Computed values

L12 FePd3 (Pm-3m), (311) surface, 4.6 Å film | HSE03 (remark: doubtful: the cells may be in different spin or electronic states, so their differences needn't come from the stated change) | net magnetic moment μ 1.16 μB/atom
CoNiZnGe (F-43m), (110) surface, 8.1 Å film | PBEsol | net magnetic moment μ 0.00 μB/atom
(001) VFe2Pt2 surface (C2/m), slab thickness = 8.5 Å | PBEsol (remark: doubtful) | net magnetic moment μ 0.87 μB/atom
(101) Gd2O2Te surface (I4/mmm), slab thickness = 3.7 Å | r2SCAN | net magnetic moment μ 2.80 μB/atom
(10-11) Mo6Cr7 surface (R-3m), slab thickness = 4.1 Å | PBEsol (remark: doubtful) | net magnetic moment μ 0.34 μB/atom
Al2V2O7 (C2/c) | MGGAC | net magnetic moment μ 0.18 μB/atom
(110) Co4ZnGa3 surface (P4/mmm), slab thickness = 4.0 Å | r2SCAN | net magnetic moment μ 0.73 μB/atom
L12-ordered CrPt3 | vdW-DF-cx | net magnetic moment μ 0.68 μB/atom; vs lab value: net moment = 0.63 μB/atom (from the magnetisation, on an annealed alloy)